DFT results

Calculations on LiMnSb [P4/nmm] with PBEsol+SOC (remark: not the ground state) yield a N(E) within ~0.2 eV of EF of 0.701 states/eV per atom, a largest local spin magnetic moment μ_spin of 3.584 μ_B and a maximum absolute m_orb over all atomic sites of 0.049 μ_B.
With WC, we obtain for Ga3NiHf2 [R-3m] a computed band gap of 0.00 eV.
Calculations on TiSe3 [Cmcm] (lattice fixed to that of TiS3) with MVS yield a N(E) within ~0.2 eV of EF of 0.215 states/eV per atom.
With LDA, we obtain for Rb4HI3 [Pm-3m] a speed of sound (shear waves, polycrystal) of 1.362 km/s and an elastic-constant Debye temperature TD of 129.9 K.
Calculations on In4Au2Pd [R-3m] with TM yield a formation energy from the elements of -0.22 eV/atom.
Calculations on FeNi5Ga2 [I4/mmm] with PBEsol+DMFT yield a largest persistent d-electron local moment in the paramagnet of 2.294 μ_B and a max. instantaneous d moment of 2.565 μ_B.
With SevenNet-0 (machine-learned potential), we obtain for InAg2 [Cmcm] a volume per atom of 19.6 Å³/atom.
With LDA, we obtain for ZnSbP [P3m1] (on the lattice of HgSbP) a N(E) within ~0.2 eV of EF of 0.236 states/eV per atom and a ⟨vF⟩ of 4.983 10⁵ m/s.
Calculations on WSi5C6 [P3m1] with r2SCAN+SOC yield a formation energy from the elements of -0.14 eV/atom.
With r2SCAN, we obtain for Y2AsTe [R-3m] a basal-plane resistivity due to electron-phonon scattering at room temperature of 21.34 μΩ-cm, a phonon-limited electrical resistivity ρc at room temperature of 40.25 μΩ-cm, an electron-phonon interaction constant lambda of 0.303 and an electron MFP at room temperature of 8.376 nm.
Calculations on Al2CO [I-42d] (-2% uniaxial strain along [100]) with r2SCAN yield a c of 9.208 Å, a volumetric mass density of 3.068 g/cm^3, an average nearest-neighbor distance of 1.918 Å, a shortest Al nearest-neighbour distance of 1.905 Å, a largest Al–ligand distance in the first coordination shell of 1.966 Å and a mean strain normal to the load axis of 0.794 %. Experiment gives unstrained Al2CO (wurtzite type, P63mc) a density of 3.09 g/cm³ (X-ray density, x-ray diffraction).
With rev-vdW-DF2, we obtain for BSF [P3m1] (lattice fixed to that of BSeF) a computed band gap of 3.77 eV.
Calculations on BiInY2O7 [Ama2] with PBEsol (remark: without LO-TO splitting) yield a highest phonon wavenumber at q = 0 (without LO–TO splitting) of 692 cm^-1.
Calculations on Ni4Sr3BaSi4 [I4mm] (ε_biax = +1.5% in the (100) plane) with optPBE-vdW yield a volume per atom of 24.9 Å³/atom.
Calculations on In5NAs3Sb [R3m] (at 0.5 GPa) with r2SCAN yield a volume per atom of 26.7 Å³/atom.
With PBEsol, we obtain for NaScO2 [R-3m] a volume per atom of 14.1 Å³/atom.
With BEEF-vdW, we obtain for Zr3Sb [Pm-3m] a computed band gap of 0.00 eV.
With PBEsol, we obtain for PdRaBaO3 [C2/c] a formation energy from the elements of -1.97 eV/atom.
With PET-OMat-S (machine-learned potential), we obtain for Sc3InO [Pm-3m] a polycrystalline longitudinal sound velocity of 5.898 km/s, a speed of sound (shear waves, polycrystal) of 3.420 km/s and an elastic-constant Debye temperature TD of 433.4 K.
With PET-OMat-S (machine-learned potential), we obtain for Co3IrNb2 [R-3m] a volume per atom of 13.6 Å³/atom.
Calculations on Ru2Ta [P6_3/mmc] with HSE06 yield a volume per atom of 14.8 Å³/atom.
With PBEsol, we obtain for HgCdMgSe3 [Imm2] a formation energy from the elements of -0.66 eV/atom.
Calculations on Ti4CN3 [Pmmm] with HISS yield a computed band gap of 0.00 eV.
With GAM, we obtain for BiBa4Te2Br [I4/mmm] a C13 of 8.96 GPa, a C33 of 42.25 GPa, a C44 of 10.23 GPa, a νH of 0.247, a polycrystalline longitudinal sound velocity of 2.880 km/s and a speed of sound (shear waves, polycrystal) of 1.670 km/s.
With LDA, we obtain for ScN [P-6m2] a volume per atom of 11.1 Å³/atom. Experimentally, ScN (Fm-3m) has a volume of 11.46 Å³/atom (diffraction).
With PBEsol, we obtain for GaY4N5 [Immm] (lattice fixed to that of Sc4GaN5) (remark: without LO-TO splitting) a highest phonon wavenumber at q = 0 (without LO–TO splitting) of 751 cm^-1.
Calculations on Al6Ga3ZrHf2 [Fmmm] with HSE06 yield a polycrystalline longitudinal sound velocity of 5.973 km/s, a speed of sound (shear waves, polycrystal) of 3.735 km/s and an elastic-constant Debye temperature TD of 473.7 K.
With vdW-DF-cx, we obtain for Al5Pt [P-3m1] a computed band gap of 0.00 eV.
With SCAN+rVV10, we obtain for Ir2BaAs2 [I4/mmm] a volume per atom of 20.8 Å³/atom.
With HSE06+D3(BJ), we obtain for 4H-SnS2 [P6_3mc] a computed min. direct gap of 2.419 eV. Experiment gives SnS2 (P-3m1) a smallest direct gap of 2.88 eV (optical measurement).
Calculations on Ti4La4SiGeO18 [Cm] with BEEF-vdW yield a formation energy from the elements of -3.18 eV/atom.
Calculations on CoCuAl2 [P4/mmm] with PBEsol yield a N(E) within ~0.2 eV of EF of 0.528 states/eV per atom, a ⟨vF⟩ of 4.687 10⁵ m/s, a G_Hill of 71.27 GPa, an isotropic Young's modulus in the Voigt–Reuss–Hill (VRH) scheme of 186.6 GPa, a C11 of 299.4 GPa and a C12 of 51.55 GPa.